Simulation summary

Task: estimate the HSE06 result for Cs2MgBeCl6 (Fm-3m).
Answer: theoretical least direct gap 4.50 eV and density 3.51 g/cm³

Q: What does HSE06 give for PaNdO4 (P4/mmm, no. 123) (remark: 4f levels left out)?
A: The theoretical least direct gap is 4.05 eV.

Experimentally, Li2CN2 (I4/mmm) has a density of 1.51 g/cm³ (tetragonal).
Task: estimate the HSE06 result for lithium cyanamide (I4/mmm, no. 139).
Answer: theoretical least direct gap 4.87 eV and density 1.54 g/cm³

Task: estimate the HSE06 result for TiBa2GeO6 (Fm-3m, no. 225).
Answer: theoretical least direct gap 4.14 eV

Q: What does r2SCAN+rVV10 give for potassium hexaiodotellurate (P2_1/c, no. 14)?
A: The theoretical least direct gap is 2.04 eV.

Task: estimate the HSE06 result for KGeClF2 (P2_1/m, no. 11).
Answer: theoretical least direct gap 4.54 eV

Task: estimate the HSE06 result for ZnPbAg2S4 (I-4, no. 82).
Answer: theoretical least direct gap 0.65 eV

Task: estimate the HSE06 result for Bi2Au2CuK3 (C2/m, no. 12).
Answer: theoretical least direct gap 1.29 eV

Task: estimate the HSE06 result for Cs2Pb2ClF5 (Imm2).
Answer: theoretical least direct gap 4.27 eV

Q: What does HSE06 give for ThTe2I2 (P-1, no. 2)?
A: The theoretical least direct gap is 1.94 eV.

Q: What does HSE06 give for Sb2As2Se5I2 (C2, no. 5)?
A: The theoretical least direct gap is 1.72 eV.

Task: estimate the r2SCAN result for LiMnAs (P4/nmm).
Answer: theoretical least direct gap 1.27 eV

In the lab, YKGeS4 (P21) shows a band gap of 3.15 eV.
Task: estimate the HSE06 result for YKGeS4 (P2_1, no. 4).
Answer: theoretical least direct gap 3.54 eV

Task: estimate the r2SCAN+rVV10 result for Cs2RbCoCl6 (Fm-3m) (no spin).
Answer: theoretical least direct gap 2.00 eV

Experimentally, BiOI (P4/nmm) has a smallest direct gap of 1.94 eV (298 K, optical absorption).
Q: What does HSE06 give for bismuth oxyiodide (I4/mmm, no. 139)?
A: The theoretical least direct gap is 2.76 eV.

Task: estimate the HSE06 result for Ta2CuLiO6 (R3, no. 146).
Answer: theoretical least direct gap 2.74 eV, density 8.11 g/cm³ and energy above competing phases 41 meV/atom

Task: estimate the HSE06 result for CsCuO (Cmcm).
Answer: theoretical least direct gap 2.45 eV, density 4.35 g/cm³ and energy above competing phases -59 meV/atom

In experiments on LiF (Fm-3m), the band gap is 14.2 eV (bulk).
Q: What does HSE06 give for lithium fluoride (R3m, no. 160)?
A: The theoretical least direct gap is 10.00 eV.

Task: estimate the r2SCAN result for Bi2Pt3Se6 (P3m1).
Answer: theoretical least direct gap 0.21 eV

Task: estimate the HSE06 result for Pb2OBr2 (Ibam, no. 72).
Answer: theoretical least direct gap 3.49 eV

Task: estimate the HSE06 result for ErGeNbO6 (P312, no. 149) (remark: 4f levels left out).
Answer: theoretical least direct gap 4.81 eV

Q: What does HSE06 give for AlGa2InSb4 (Pmn2_1, no. 31)?
A: The theoretical least direct gap is 0.75 eV.

Q: What does HSE06 give for CuTlO (P2_1/m, no. 11)?
A: The theoretical least direct gap is 1.63 eV, the density is 7.09 g/cm³ and the energy above competing phases is 20 meV/atom.

Q: What does HSE06 give for SnCa6N2Se (P4/mmm, no. 123)?
A: The theoretical least direct gap is 0.71 eV and the density is 3.43 g/cm³.